First-principles data

[r2SCAN shifted to the HSE06 gap] Er3Ga5O12 garnet (remark: 4f levels left out): long-wavelength index of refraction = 1.89, electronic part of the relative permittivity (εel) = 3.57, real part of the complex refractive index at 589 nm = 1.91, Abbe number (νd) = 50, photon energy hν at the 1 per micron onset of direct absorption = 5.34 eV, calculated E_onset − Eg = 0.02 eV
[r2SCAN+U] Mn12O5F19 [P1]: average atomic basin volume of manganese from Bader analysis = 9.2 Å^3, average atomic basin volume of oxygen from Bader analysis = 13.9 Å^3, average atomic basin volume of fluorine from Bader analysis = 13.4 Å^3
[DFT-r2SCAN] SrSn [Cmcm]: shortest Sn–Sn distance = 2.94 Å, minimum strontium–tin bond distance d_min = 3.46 Å
[r2SCAN+rVV10] KGaCl4 [Pnma, orthorhombic]: average volume per atom = 28.3 A^3/atom; vs experimental value: KGaCl4 (P21/c): volume 29.23 Å³/atom (297 K, diffraction)